Simulation summary

Compound	Space group	Case	Method	Remark	Calculated band gap [eV]	observed
Cd4Zn4S7	F-43m	-	QSGW	-	2.6	-
Cd2Sn2Sb3P	C2	-	HSE06	-	0.3	-
Ti4Si2Te	Cmce	-	r2SCAN	-	0.0	-
Mg3FeO4	Pm-3m	-	HSE06	-	3.2	-
AgMg2GaSe4	Pmn21	-	HSE06	-	2.5	-
Cd2O(O2)	P21/c	-	HSE06	-	2.0	-
actinium iodide	Cmcm	-	r2SCAN+rVV10	-	2.6	-
Na3PtO4	P2/c	-	r2SCANh	-	1.0	-
BaHfN2	P21/c	-	HSE06	-	2.6	BaHfN2 (P4/nmm): band gap 2.17 eV (polycrystal, optical absorption edge)
WSiO5	Pna21	-	HSE06	-	3.3	-
YBiAsI3	P3	-	HSE06	-	1.4	-
Fe15Cu5Al9	Cmmm	-	r2SCAN	-	0.0	-
BaCd4Al12S21	Fmm2	-	r2SCAN+rVV10	-	2.1	-
SrTi3O7	P21/m	-	HSE06	-	4.6	-
ThTeS	P-62m	-	HSE06	-	0.6	-
Ca5V3O13	P-6	-	HSE06	-	4.0	-
InV2Cl6	P2/m	-	HSE06	-	1.4	-
LaCuTe2	R-3m	-	HSE06	-	2.1	-
CsY3Zr5N9	P3m1	-	r2SCAN+rVV10	-	0.0	-
Ca7Y5Os4O24	P1	-	r2SCANh	-	0.6	-
TbFe4P12	Im-3	-	r2SCAN	4f levels left out	0.0	-
Ca2MgHg3O6	P63/mcm	-	HSE06	-	3.6	-
CaAs2O6	P-31m	-	HSE06	-	5.7	-
Ba2BiGaO6	Fm-3m	start: HSE06	GW (G0W0@HSE06)	-	0.9	-
GaAl4As5	Cmc21	-	HSE06	-	2.1	-
Hf8TiGe15O48	P1	no spin	r2SCAN	-	4.7	-
YCuS2	Pnma	-	HSE06 with spin-orbit coupling	-	2.7	-
La5Al3Ti3O18	P-1	-	HSE06	-	4.8	-
CuAl2Sn2As5	C2	-	r2SCANh	-	1.0	-
Ca3Cd2O5	R-3m	-	HSE06	-	3.7	-
SrBi2O6	P-31m	-	HSE06	-	2.8	optical gap 1.93 eV (diffuse reflectance)
KSr2PbCuO4	P-1	-	r2SCAN	-	1.4	-